C4H6O (C2/c): theory against experiment

### Volume
| source | value | notes |
|---|---|---|
| LDA | 7.346 Å³/atom | calculated |
| SCAN+rVV10 | 7.933 Å³/atom | calculated |
| HSE06+D3(BJ) | 8.823 Å³/atom | calculated |
| experiment | 9.19 Å³/atom | 200 K, diffraction |